compound; symmetry; case; measured; method; remark; result
Fe6SnGe; P4/mmm; on the lattice of Fe6GaGe; -; DFT-PBEsol; -; "electronic density of states near the Fermi level (within about 0.2 eV) 0.818 states/eV per atom; spin polarization near the Fermi level -68.33 %; max. atomic spin moment m_s 2.120 μB"
PbO2; I41/amd; +1% biaxial strain in the (100) plane; -; hybrid DFT (HSE06); -; "theoretical direct band gap 1.386 eV; strain energy 2.093 meV per atom; mean biaxial stress (tension positive) 2.076 GPa"
SbH3; Ama2; -; -; DD-RSH-CAM; -; theoretical band gap 4.34 eV
TiPt2S2Se4; P-3m1, #164; (0001) plane strained biaxially by +2%, remaining dimensions unchanged; -; GFN1-xTB (tight binding); doubtful: it relaxed to a cell whose proportions differ from the given one's by over 8%; "electronic density of states near the Fermi level (within about 0.2 eV) 1.194 states/eV per atom; strain energy 6.129 meV per atom; mean biaxial stress (tension positive) 2.821 GPa"
Ta12Os3Ir; I4/mmm, #139; -; -; MACE-MPA-0 (machine-learned potential); -; "VRH shear modulus G 90.03 GPa; VRH-averaged elastic modulus E 244.7 GPa; C11 389.8 GPa; C12 252.5 GPa; C13 222.8 GPa; C33 429.5 GPa"
In5Ga3As8; Pm, #6; -; -; WC; doubtful: it includes the strain energy of another functional's geometry; E − E(Pmm2 order, 38% unlike pairs) 3.364 meV per atom
cesium hexafluororhenate(IV); P-3m1, #164; -; -; TASK; -; max. atomic spin moment m_s 2.802 μB
alpha-Mg2V2O7; P21/c; -2% uniaxial strain along [010]; -; PET-OMAD-S (machine-learned potential); -; "strain energy 1.968 meV per atom; axial stress under uniaxial loading (tensile positive) -2.713 GPa"
TaFeB2; Pnma, #62; -; -; PET-OMat-S (machine-learned potential); -; incompressibility 276 GPa
SiMnSe4; C2/m, #12; -; -; HSE12s; -; max. atomic spin moment m_s 4.005 μB
Ag6Ge2O7; P21, #4; ε_[001] = +2%, uniaxial; Ag6Ge2O7 (P21): a = 5.371, b = 9.983, c = 16.225 Å (crystal structure determination, on the paper's own axes); hybrid DFT (HSE06); -; "cell length a 5.474 angstrom; cell parameter along the b axis 9.870 angstrom; unit-cell parameter c 16.84 angstrom; volumetric mass density 6.604 g cm⁻³; average distance from each atom to its closest neighbor 1.935 angstrom; minimum distance from Ge to its nearest neighbors 1.733 angstrom"
BeGeN2; I-42d; -; -; MACE-MPA-0 (machine-learned potential); -; min. optical phonon freq. at Γ (imag. as negative) 255.6 cm⁻¹
ScCuS2O8; C2/m, #12; -; -; DFT (r2SCAN); doubtful; directionally averaged hole effective mass (harmonic mean) 7.978 m_0
MgAg2MnO4; P2/m, #10; -0.75% (001) biaxial strain; -; N12; -; "max. atomic spin moment m_s 2.646 μB; strain energy 1.274 meV per atom; mean biaxial stress (tension positive) -2.011 GPa"
Ca8Ni3Pt; Pm, #6; -; -; PET-OMat-S (machine-learned potential); -; heat of formation -0.27 eV per atom
Pb4HgS3Se2; I4mm, #107; -; -; revTPSS; doubtful: it includes the strain energy of another functional's geometry; heat of formation -0.44 eV per atom
Ca10N4SeS3; P1, #1; -; -; DFT-PBEsol; -; incompressibility 63 GPa
Zr2CoGe; P21/m, #11; (010) plane strained biaxially by +1%, remaining dimensions unchanged; -; DFT (r2SCAN); -; "electronic density of states near the Fermi level (within about 0.2 eV) 0.921 states/eV per atom; strain energy 3.084 meV per atom; mean biaxial stress (tension positive) 2.815 GPa"
Ge2MgS2Te; P-3m1, #164; -; -; DFT (r2SCAN); -; directionally averaged hole effective mass (harmonic mean) 0.364 m_0
Ta2Co; I4/mcm, #140; ε_[001] = -1.6%, uniaxial; -; DFT (r2SCAN); -; "strain energy 3.863 meV per atom; axial stress under uniaxial loading (tensile positive) -5.092 GPa"
double perovskite LiBa2O6I; -; -; -; BEEF-vdW; doubtful; directionally averaged hole effective mass (harmonic mean) 1.687 m_0
FeIr8; I4/mmm, #139; -; -; vdW-DF-cx; -; "electronic density of states near the Fermi level (within about 0.2 eV) 0.972 states/eV per atom; spin polarization near the Fermi level 8.21 %; max. atomic spin moment m_s 2.148 μB"
YHfN2; R-3m, #166; -; -; DFT-PBEsol; -; "electronic density of states near the Fermi level (within about 0.2 eV) 0.216 states/eV per atom; average electron speed at the Fermi level 8.999 10⁵ m/s"
PdNiGe2; P21/m; -3.6% uniaxial strain along [001]; -; rev-vdW-DF2; -; cell volume per atom 15.2 Å³/atom
MgNa2SiSe4; I-42m, #121; -; -; hybrid DFT (HSE06); -; cell volume per atom 27.5 Å³/atom
TiAu4; I4/m, #87; ε_[100] = +1.5%, uniaxial; -; PET-OMAD-S (machine-learned potential); -; cell volume per atom 16.5 Å³/atom
Zr2WCr2Mo; C2/m, #12; -; -; DFT-PBEsol; doubtful: it includes the strain energy of another functional's geometry; heat of formation -0.06 eV per atom
V2Fe; I4/mmm, #139; -; -; DFT-PBEsol; -; "longitudinal sound velocity v_l (polycrystalline) 6.838 km s⁻¹; transverse elastic wave velocity in the polycrystal 3.408 km s⁻¹; Debye temperature derived from elastic moduli 499.6 K"
Nb2IrCo; R-3m; -; -; hybrid DFT (HSE06); doubtful: the cell isn't fully relaxed; magnetic moment per atom 0.09 μB/atom
Hf6Al2C; Fm-3m, #225; -; -; DFT-PBEsol; -; cell volume per atom 18.6 Å³/atom
LaFCl2; P63/mmc, #194; (0001) plane strained biaxially by +1.6%, remaining dimensions unchanged; -; HSE06+D3; -; "average distance from each atom to its closest neighbor 2.719 angstrom; minimum distance from Cl to its nearest neighbors 3.000 angstrom; largest Cl–ligand distance in the first coordination shell 3.000 angstrom"
AlSbSe; P21/m, #11; at the lattice parameters of AlAsSe; -; DFT (LDA); doubtful: the gap is so narrow that the bands may be inverted; directionally averaged hole effective mass (harmonic mean) 0.594 m_0